{"compound": "GeBi2Te4", "space_group": "R-3m", "system": "Ga_{Ge} defect, on 1 of 4 sublattice sites", "method": "MACE-MPA-0 (machine-learned potential)", "remark": "doubtful: it includes the strain energy of another functional's geometry", "ΔE_sub [eV]": -0.26}
{"compound": "(100) Na4AgCl5 surface", "space_group": "Immm", "system": "d_slab = 8.0 Å", "method": "PBE+D3", "electron affinity [eV]": 3.11}
{"compound": "chalcopyrite ZnSnP2", "space_group": "I-42d", "system": "(110) surface, 7.9 Å film", "method": "MACE-MPA-0 (machine-learned potential)", "specific surface energy [J/m²]": 0.67}
{"compound": "Mg3RuC4", "space_group": "Immm", "system": "(100) surface, 6.8 Å film", "method": "r2SCAN+D3(BJ)", "work function φ [eV]": 3.46}
{"compound": "Hf6O", "space_group": "P-31c", "system": "P_{O} defect, on 1 of 6 sublattice sites", "method": "DFT (r2SCAN)", "remark": "doubtful", "ΔE_sub [eV]": 4.08}
{"compound": "AgAuAs2O6", "space_group": "C2/c", "method": "PBE+D4", "theoretical VBM–CBM gap [eV]": 1.73}
{"compound": "(11-20) ordered Ta0.5Nb0.5N surface", "space_group": "P-6m2", "system": "d_slab = 5.9 Å", "method": "DFT-PBE", "work function φ [eV]": 4.18}
{"compound": "ordered In0.5Ga0.5P0.5As0.5", "space_group": "I212121", "system": "V_{As}^0 defect, 32-atom simulation cell", "method": "DFT-PBEsol", "mean outward relaxation of the nearest neighbours around the defect [Å]": -0.226, "greatest distance moved by any host atom [Å]": 0.453}
{"compound": "ordered CoNiGe0.5Si1.5", "space_group": "Pm", "method": "GFN1-xTB (tight binding)", "cell volume per atom [A^3/atom]": 12.8}
{"compound": "ordered MoS1.5Se0.5", "space_group": "P21/m", "system": "2D sheet, thickness 1 layer", "method": "HSE06@PBE", "remark": "doubtful", "electron affinity [eV]": 3.97}
{"compound": "TaMoN2", "space_group": "P-3m1", "method": "DFT (r2SCAN)", "length of lattice vector a [Å]": 2.886, "lattice parameter c [Å]": 5.774}
{"compound": "(11-20) ordered Ga0.5Al0.5N surface", "space_group": "P3m1", "system": "d_slab = 4.7 Å", "method": "DFT-PBEsol", "electron affinity [eV]": 3.90}
{"compound": "Sn4S7Se", "space_group": "Cm", "method": "PBE+D3", "cell volume per atom [A^3/atom]": 23.8}
{"compound": "(11-20) ordered Ga0.5Al0.5Sb surface", "space_group": "R3m", "system": "d_slab = 8.8 Å", "method": "PBEsol+D3", "theoretical direct band gap [eV]": 1.046}
{"compound": "(010) ZrTa2C3 surface", "space_group": "Pmmn", "system": "d_slab = 6.8 Å", "method": "DFT-PBE", "specific surface energy [J/m²]": 1.45}
{"compound": "(10-10) MnSe surface", "space_group": "P63/mmc", "system": "d_slab = 13.1 Å", "method": "DFT-PBEsol", "remark": "not the ground state", "mean NN distance [Å]": 2.583, "height difference between the highest and lowest nuclei in the film [Å]": 12.02, "shortest interatomic distance [Å]": 2.578}
{"compound": "(010) BiSc2N3 surface", "space_group": "Immm", "system": "d_slab = 4.8 Å", "method": "DFT-PBE", "specific surface energy [J/m²]": 0.31}
{"compound": "TlPbI3", "space_group": "Cmcm", "method": "AM05", "cell volume per atom [A^3/atom]": 40.5, "experiment": "volume = 40.81 Å³/atom (diffraction)"}
{"compound": "Ga2SeS", "system": "neutral S vacancy in a sheet, 36-atom cell, from the pure elements", "method": "DFT-PBE", "formation enthalpy [eV]": 2.97}
{"compound": "Ga3Al3As2Sb4", "space_group": "P1", "system": "Cd_{Al} defect (next to 2 As and 2 Sb), on 1 of 6 sublattice sites", "method": "PET-OMat-S (machine-learned potential)", "ΔE_sub [eV]": 0.53}
{"compound": "WTe2", "system": "W_{Te}^0 defect in a sheet, 36-atom host supercell, W-rich regime", "method": "DFT-PBE", "remark": "doubtful: it includes the strain energy of another functional's geometry", "formation enthalpy [eV]": 4.18}
{"compound": "half-Heusler LuPtBi", "space_group": "F-43m", "system": "(110) surface, 9.2 Å film", "method": "DFT-PBE", "remark": "doubtful: it includes the strain energy of another functional's geometry", "specific surface energy [J/m²]": 0.95}
{"compound": "TaSnS4", "space_group": "P2/m", "system": "2D sheet, N = 2 layers", "method": "PBE+D3(BJ)", "mean NN distance [Å]": 2.485, "vertical height h between the lowest and highest atoms [Å]": 8.582, "average layer-to-layer distance [Å]": 5.670}
{"compound": "(110) vacancy-ordered double perovskite Cs2PtBr6 surface", "space_group": "Fm-3m", "system": "d_slab = 15.0 Å", "method": "PBE0@PBE", "theoretical direct band gap [eV]": 3.103, "experiment": "bulk Cs2PtBr6 (Fm-3m): optical gap = 1.88 eV (powder)"}
{"compound": "KLaTi2O6", "space_group": "P4/mmm", "system": "V_{Ti}^0 defect, 40-atom simulation cell", "method": "DFT (r2SCAN)", "largest single-site spin moment (m_max) [μB]": 0.627}
{"compound": "ordered Al1.5Ga0.5O3", "space_group": "R-3", "system": "V_{Ga}^0 defect, relative to the pure elements, supercell of 40 atoms", "method": "DFT-PBE", "formation enthalpy [eV]": 8.59}
{"compound": "SrPbHfTiO6", "space_group": "Pmmm", "method": "SevenNet-l3i5 (machine-learned potential)", "highest Gamma-point phonon wavenumber of the calculated cell [cm⁻¹]": 779.5}
{"compound": "WMoSe4", "space_group": "P-3m1", "system": "Br substituting for Se (site 2 of 4), 1 in 24", "method": "vdW-DF-cx", "theoretical gap between the highest occupied and lowest unoccupied levels [eV]": 0.000}
{"compound": "α-MnTe", "space_group": "P63/mmc", "system": "N_{i}^0 defect, 36-atom simulation cell", "method": "HSEsol", "net magnetic moment of the simulation cell (spin only) [μB]": 0.346, "largest single-site spin moment (m_max) [μB]": 4.452}
{"compound": "(11-20) ZrSiC2 surface", "space_group": "P63mc", "system": "d_slab = 8.4 Å", "method": "DFT-PBEsol", "electron affinity [eV]": 3.10}
{"compound": "(100) LiAuO surface", "space_group": "I4/mmm", "system": "d_slab = 13.8 Å", "method": "PBE+D3(BJ)+SOC", "work function φ [eV]": 5.86}
{"compound": "alpha-Si3N4", "method": "PET-OMat-S (machine-learned potential)", "heat of formation [eV per atom]": -1.16, "experiment": "formation enthalpy = -828.9 kJ/mol (α)"}